[AM05] Nb4Ru3Al in P4/mmm: volume = 15.8 Å³/atom
[GGA-PBEsol] Al3GaSb4 in No. 25: volume = 29.0 Å³/atom
[GGA-PBEsol] Ga3CuSc2 in No. 156: volume = 16.8 Å³/atom
[r2SCAN+D3(BJ)] selenium (Se) in No. 12, under an applied pressure of 4 GPa: volume = 22.6 Å³/atom; vs expt.: Se (P21/c) at ambient pressure: volume = 29.25 Å³/atom (150 K, diffraction)
[PET-MAD-S 1.6 (machine-learned potential)] AlMo in No. 129: volume = 15.2 Å³/atom
[HSE06] ZnSr2Te2F2 in No. 115: volume = 24.2 Å³/atom
[PET-OMat-S (machine-learned potential)] NiIrTiGe in No. 119: volume = 13.8 Å³/atom
[vdW-DF-cx] Mo3V2 in No. 166: volume = 14.5 Å³/atom